With DFT-PBE, we obtain for tungsten iron boride (W₅FeB₄) in P4/m, #83 a calculated band gap of 0.0 eV.
Calculations on zinc blende AlAs with hybrid DFT (HSE06) yield a calculated band gap of 2.1 eV. As measured, it has a band gap of 2.16 eV (298 K).
With r2SCANh, we obtain for thorium tin oxide (ThSn₂O₆) in P3̄1m, #162 a calculated band gap of 4.9 eV.
With DD-r2SCANH with spin-orbit coupling, we obtain for Hg4SeF6 in Fd-3m a calculated band gap of 2.9 eV.
Calculations on BiB₃O₆ in C2, #5 with hybrid DFT (HSE06) yield a calculated band gap of 5.2 eV. In the lab, it shows a band gap of 4.55 eV (single crystal).
With hybrid DFT (HSE06), we obtain for LuYTaVO8 in C2 a calculated band gap of 4.2 eV.
With hybrid DFT (HSE06), we obtain for cesium calcium chloride (CsCaCl₃) in P6₃/mmc, #194 a calculated band gap of 6.4 eV.
Calculations on thallium scandium telluride (TlScTe₂) in R3̄m, #166 with hybrid DFT (HSE06) yield a calculated band gap of 0.6 eV.
With r2SCAN+U+rVV10, we obtain for manganese molybdenum oxide (MnMo₂O₄) in I4₁/amd, #141 a calculated band gap of 2.5 eV.
Calculations on γ-InSe with GW (G0W0@r2SCAN) yield a calculated band gap of 1.4 eV. Experimentally, it has a band gap of 1.32 eV (rhombohedral, indirect).
With DFT (r2SCAN), we obtain for intermetallic MgZn in Pm3̄m, #221 a calculated band gap of 0.0 eV. In the lab, MgZn (phase not stated) shows a band gap of 0 eV (metallic, no gap).
Calculations on MgPo in P6₃mc, #186 with HSE06 with spin-orbit coupling yield a calculated band gap of 1.1 eV.